{"compound": "Fe6Al3VSi2", "space_group": "No. 65", "method": "HSE06", "calculated band-gap energy [eV]": 0.00}
{"compound": "Na2LaScSeS3", "space_group": "No. 6", "method": "WC", "calculated band-gap energy [eV]": 1.77}
{"compound": "HfZrGe2O8", "space_group": "No. 119", "method": "ωB97X", "calculated band-gap energy [eV]": 11.52}
{"compound": "Mn2SnS4", "space_group": "No. 65", "method": "HSE06", "calculated band-gap energy [eV]": 1.58}
{"compound": "silver aluminum oxide", "space_group": "No. 33", "method": "PBEsol+D3(BJ)", "calculated band-gap energy [eV]": 0.77, "experimental value": "band gap 2.95 eV (powder)"}
{"compound": "sodalite-type magnesia", "method": "TASK", "calculated band-gap energy [eV]": 5.26, "experimental value": "MgO (rock-salt, Fm-3m): band gap 7.8 eV (approximate)"}
{"compound": "In2Au3P5", "space_group": "No. 160", "method": "rev-vdW-DF2", "calculated band-gap energy [eV]": 0.00}
{"compound": "Cu8SF6", "space_group": "R-3", "method": "PBEsol+D3(BJ)", "remark": "doubtful: the gap is so narrow that the bands may be crossed or inverted", "calculated band-gap energy [eV]": 0.02}
{"compound": "silicon ditelluride", "space_group": "No. 72", "system": "+0.75% (001) biaxial strain", "method": "HSE06+D3(BJ)", "calculated band-gap energy [eV]": 0.34}
{"compound": "Mg2Cd2Hg2TeS5", "space_group": "C2", "system": "-3% uniaxial strain along [010]", "method": "LDA", "calculated band-gap energy [eV]": 0.62}
{"compound": "Ga3PO7", "space_group": "No. 160", "method": "HSE06", "calculated band-gap energy [eV]": 5.43}
{"compound": "Ga3AlN3As", "space_group": "No. 156", "method": "HSE06", "calculated band-gap energy [eV]": 0.00}